HSE predicts that tetragonal HfSn3O8 [I-42m] (with the lattice vectors of HfZr3O8) has a computed band gap of 3.39 eV.

GGA-PBE gives Mo2AlC MAX phase a computed band gap of 0.00 eV.

Experimentally, unstrained Zr2Ni (I4/mcm) has a band gap of 0 eV (a metal, no gap). GGA-PBEsol predicts that C16 Zr2Ni [I4/mcm] (-4.5% uniaxial strain along [100]) has a computed band gap of 0.00 eV.

In the lab, unstrained MgCl2 (R-3m) shows a band gap of 9.2 eV. HSE06@PBE predicts that α-MgCl2 (biaxially strained by +3% in the (0001) plane) has a computed band gap of 6.52 eV.

PBE0@PBE predicts that tetragonal BaSrZr2O6 [P4/mmm] (at 2 gigapascals) has a computed band gap of 5.79 eV.

Experimentally, Ga0.5In0.5P (CuPt-ordered, R3m) at ambient pressure has a band gap of 1.85 eV (298 K, ordered alloy, smallest gap observed). AM05 gives CuPt-ordered InGaP2 (at 1.5 gigapascals) a computed band gap of 0.80 eV.

In the lab, unstrained ZnS (4H, P63mc) shows a band gap of 3.85 eV. PBE+D3(BJ) gives 4H-ZnS [P6_3mc] (biaxially strained by -2.25% in the (0001) plane) a computed band gap of 2.43 eV.

Experiment gives unstrained CuGaO2 (Pna21) a band gap of 1.47 eV (powder, diffuse reflectance absorption edge). PBE+D3 gives β-CuGaO2 ((100) in-plane biaxial strain of -1.5%, no out-of-plane cell relaxation) a computed band gap of 0.21 eV.

WC predicts that rhombohedral Sc2InAlO6 [R3] (biaxially strained by +2% in the (0001) plane) has a computed band gap of 3.52 eV.

Experimentally, BaTiO3 (P4mm) has a band gap of 3.3 eV (n-type). PBE0 predicts that orthorhombic perovskite BaTiO3 (biaxially strained by -1.6% in the (001) plane) (remark: doubtful: the step to a band edge, which was taken from another method's bands, may not hold here) has a computed band gap of 4.25 eV.

As measured, Si (P63/mmc) has a band gap of 1.2 eV (4-layer polytype, optical transmission). WC gives hexagonal diamond Si [P63/mmc] a computed band gap of 0.35 eV.

LDA predicts that monoclinic SnGeSiS6 [Cc] (at 1 gigapascals) has a computed band gap of 1.58 eV.